First-principles data

Compound	Symmetry	System	Method	Remark	Result	experimental value
BeHg3Te4	I-42m	-	DFT-PBEsol	-	formation energy -0.2 eV per atom	-
Ga4As2BiP	I-4	ε_biax = +1.6% in the (110) plane, all other strains zero	DFT (r2SCAN)	-	lowest zone-centre optic mode frequency (negative when imaginary) 67.70 cm^-1	-
Sc3Al2N5	R-3m	-	CHGNet 0.3.0+D3(BJ) (machine-learned potential)	-	cell volume per atom 10 Å^3/atom	-
ZnTl2Se4	I-42m	-	DFT (r2SCAN)	-	mass per unit volume 6.529 g/cm³; average distance from each atom to its closest neighbor 2.529 angstrom; cell length a 5.935 angstrom; c-axis length 11.41 angstrom; average nearest-neighbor distance at the 4-coordinate Tl site 2.681 angstrom	-
Pt5GaP	P4/mmm	-3% strain applied along the [110] axis	SevenNet-l3i5 (machine-learned potential)	-	lowest zone-centre optic mode frequency (negative when imaginary) 52.35 cm^-1	-
In2Se5S	P1	+2% uniaxial strain along [001]	HSE06+D3(BJ)	-	lowest zone-centre optic mode frequency (negative when imaginary) 38.15 cm^-1	-
Pd2InTi	P4/mmm	-	HISS	-	cell volume per atom 17 Å^3/atom	-
HfNb2Se5Te	Cm	-	MN12-SX	-	calculated E_gap 0.0 eV	-
Rh3AsP	I212121	+2.4% biaxial strain in the (100) plane	hybrid DFT (HSE06)	-	lowest zone-centre optic mode frequency (negative when imaginary) -62.57 cm^-1	-
MoSTe	R3m	ε_biax = -1% in the (0001) plane	rev-vdW-DF2	-	cell volume per atom 21 Å^3/atom	-
RbTlGe2Cl6	R3	-	hybrid DFT (HSE06)	doubtful	electron effective mass 0.76 m0	-
Cu2SiS3	Imm2	-	DFT (LDA)	without LO-TO splitting	highest optical phonon frequency at Γ 556 cm^-1	-
K2RuO2Cl4	I4/mmm	-	DFT-PBEsol	-	formation energy -1.3 eV per atom	-
W2RuCu	Cmmm	-	DFT-PBEsol	-	cell volume per atom 14 Å^3/atom	-
ScS	P6_3/mmc	-	DFT (r2SCAN)	-	cell volume per atom 18 Å^3/atom	ScS (Fm-3m): volume 17.23 Å³/atom (diffraction)
Pt2SSeTe2	Cm	-	r2SCAN+rVV10	-	cell length a 6.694 angstrom; b-axis length 3.865 angstrom; c-axis length 10.11 angstrom; mass per unit volume 9.601 g/cm³; average distance from each atom to its closest neighbor 2.574 angstrom; mean separation ⟨d⟩ between selenium and its 3 closest neighbors 2.573 angstrom	-